DFT results

Q: What does r2SCANh give for CrCl2 (Pnnm)?
A: The m_spin(Cr) is 3.44 μ_B.
In the lab, CrCl2 (Pnnm) shows an ordered moment of 3.86 μB (distorted rutile, for Cr).

Task: estimate the PBE0 result for cubic trichromium silicide (Pm-3n).
Answer: m_spin(Cr) 3.26 μ_B

Q: What does AM05 give for orthorhombic Cr3B4 (Immm)?
A: The m_spin(Cr) is 0.00 μ_B.

Q: What does revPBE give for rutile chromium dioxide (P42/mnm)?
A: The m_spin(Cr) is 1.79 μ_B.

Task: estimate the BLYP result for pseudo-hollandite Cr5TlSe8.
Answer: m_spin(Cr) 2.81 μ_B

Task: estimate the vdW-DF3-opt2 result for chromium germanium carbide MAX phase.
Answer: m_spin(Cr) 0.62 μ_B

Q: What does vdW-DF-cx give for monoclinic chromium(II) sulfide (C2/c)?
A: The m_spin(Cr) is 2.30 μ_B.
As measured, it has an ordered moment of 3.4 μB (for Cr, 77 K).

Task: estimate the GGA-PBEsol result for tetragonal Cr5Ge3 (I4/mcm).
Answer: m_spin(Cr) 0.00 μ_B

Q: What does revPBE+D3 give for cubic zinc chromite (Fd-3m)?
A: The m_spin(Cr) is 2.34 μ_B.

Task: estimate the r2SCAN+D4 result for rhombohedral barium chromate(V) (R-3m).
Answer: m_spin(Cr) 0.74 μ_B

Task: estimate the HSE result for spinel cadmium chromium selenide.
Answer: m_spin(Cr) 3.04 μ_B

Task: estimate the BEEF-vdW result for clinopyroxene CrLiGe2O6 (P21/c).
Answer: m_spin(Cr) 2.38 μ_B
When it is measured, the ordered moment is 2.33 μB (for Cr).

Q: What does r2SCANh give for orthorhombic chromium(II) orthosilicate (Fddd)?
A: The m_spin(Cr) is 2.98 μ_B.

Task: estimate the r²SCAN result for monoclinic chromium(II) fluoride (P21/c).
Answer: m_spin(Cr) 3.10 μ_B
Experimentally, CrF2 (P21/c) has an ordered moment of 3.96 μB (for Cr, 4.2 K).

Q: What does B3LYP give for rhombohedral Cr2Sr3O8 (R-3m)?
A: The m_spin(Cr) is 0.74 μ_B.

Q: What does r2SCANh give for spinel mercury chromium sulfide?
A: The m_spin(Cr) is 2.85 μ_B.
Experiment gives HgCr2S4 (Fd-3m) an ordered moment of 2.71 μB (for Cr, 4.2 K).